Computed values

## fergusonite YNbO$_4$
SevenNet-l3i5 (machine-learned potential) results
V/N: 12.8 Å3/atom
lab value: volume = 12.36 Å³/atom (diffraction)

## TiBrCl (P4/nmm), (100) surface, 6.9 Å film
HSE06 hybrid DFT results
calculated band-gap energy: 2.98 eV

## cubic Zn$_2$La (#227), Al on the Zn site, 6.25% Al-doped
DFT (PBE) results
electronic density of states near the Fermi level (within about 0.4 eV): 0.611 states/eV per atom

## hexagonal CoCu (#187), (11$\bar{2}$0) surface plane, d$_{slab}$ = 7.4 Å
DFT (PBE) results
electronic density of states near the Fermi level (within about 0.2 eV): 1.026 states/eV per atom
maximum local spin moment: 1.798 μ_B

## SnSi2CGe2 (Cm), (010) surface, 3.7 Å film
r2SCAN+D3(BJ) results
electron affinity (EA): 4.09 eV

## trigonal TiMoN$_2$ (#164), (10$\bar{1}$0) surface plane, d$_{slab}$ = 9.8 Å
DFT (PBE) results
surface energy σ: 1.90 J m⁻²

## Cr2Mo2FeCoB4 (P2/m)
DFT (PBE) results
net spin moment: 0.22 Bohr magnetons per atom

## trigonal Al$_2$Ni (#164), (11$\bar{2}$0) surface plane, d$_{slab}$ = 9.7 Å
DFT (PBE) results
surface energy σ: 1.42 J m⁻²

## InGaBAlP4 (Pm)
PET-MAD-S 1.6 (machine-learned potential) results
ΔE$_f$: -0.32 eV atom⁻¹

## rhombohedral Hf$_2$Zr$_2$CN$_3$ (#160), O on the N site (next to 3 Hf and 3 Zr), 8.33% O-doped
DFT (PBE) results
electronic density of states near the Fermi level (within about 0.4 eV): 0.283 states/eV per atom

## WZ AlAs, (10$\bar{1}$0) surface plane, d$_{slab}$ = 3.5 Å
DFT (PBEsol) results
electron affinity (EA): 3.23 eV
lab value: AlAs (zincblende, F-43m): electron affinity = 3.5 eV (298 K)

## rock-salt InN, (001) surface plane, d$_{slab}$ = 14.1 Å
PBE+SOC results
remark: doubtful: it includes the strain energy of another functional's geometry
surface energy σ: 0.78 J m⁻²

## cubic SiGe (#225)
DFT (PBEsol) results
electronic density of states near the Fermi level (within about 0.4 eV): 0.527 states/eV per atom

## rock-salt LiCl (Fm-3m)
DFT (PBE) results
low-frequency dielectric constant: 14.8
lab value: static permittivity = 11.05 (NaCl type)

## Al2PAs (R3m), (11-20) surface, 3.9 Å film
PBE0@PBE results
calculated E$_g$^dir: 3.657 eV

## BaB2S4 (Cc), neutral B interstitial, 28-atom cell, from the pure elements
DFT (PBEsol) results
defect formation energy: 2.58 eV

## rhombohedral Ag (#166), (0001) surface plane, d$_{slab}$ = 21.8 Å
rev-vdW-DF2 results
work function: 4.69 eV
lab value: Ag (Fm-3m): work function = 4.3 eV (bulk)

## PbSn4Te5 (I4/mmm), (110) surface, 6.4 Å film
SCAN results
electron affinity (EA): 3.45 eV

## 1T-TiSe$_2$, Sc on the Ti site, -3.6% biaxial strain in the (0001) plane, 1/9 doping
PBE+D3(BJ) results
substitution energy: -0.17 eV

## Ga5P4Sb (I-4m2)
DFT-LDA results
directionally averaged hole effective mass (harmonic mean): 0.165 m_0

## trigonal In$_3$GaTeSe$_3$ (#156), I on the Se site (site 1 of 3), 1 out of 12
PBE+D3(BJ) results
calculated energy gap between occupied and unoccupied states: 0.000 eV

## ThCo$_2$As$_2$, (100) slab, thickness: approx. 8 Å, indexing: ordered cell, substitution: Ru for outermost Co
r2SCAN meta-GGA results
electronic density of states near the Fermi level (within about 0.2 eV): 0.543 states/eV per atom
spin polarization near E$_F$: 20.60 %
maximum local spin moment: 0.824 μ_B

## orthorhombic Cd$_2$SeTe (#31)
DFT (PBEsol) results
V/N: 31.1 Å3/atom

## tetragonal BaNiS$_2$ (#129), (100) surface plane, d$_{slab}$ = 6.6 Å
PET-OMAD-S (machine-learned potential) results
surface energy σ: 0.72 J m⁻²